Crystal & Space group & System & experimental value & Functional & Remark & Highest-frequency Γ mode without LO–TO splitting [cm-1] \\
\hline
TiAgF₆ & P1̄ & - & - & DFT (PBEsol) & without LO-TO splitting & 618 \\
KSc₂BiO₆ & R3 & at 8 GPa & - & DFT (PBEsol) & without LO-TO splitting & 714 \\
GeClBr & C2/m & at 1 GPa & - & rVV10 & without LO-TO splitting & 215 \\
Cd₄SeTe₃ & I4̄2m & - & - & r2SCAN+D3(BJ)-ATM & without LO-TO splitting & 174 \\
In₃Al₂As₅ & R3m & at 4 GPa & - & hybrid DFT (HSE06) & without LO-TO splitting & 390 \\
CaRhAl₄Si₂ & P4/mmm & - & - & hybrid DFT (HSE06) & without LO-TO splitting & 458 \\
PtTe & R-3m & +2.4% uniaxial strain along [1-100], other dimensions held & PtTe (R-3m): highest zone-centre phonon = 185.1 cm⁻¹ (film, Raman) & r2SCAN+D3(BJ) & without LO-TO splitting & 175 \\
Pb₃Hg₂Se₃Te₂ & Cm & on the lattice of Cd3Hg2Se3Te2 & - & DFT (r2SCAN) & without LO-TO splitting & 185 \\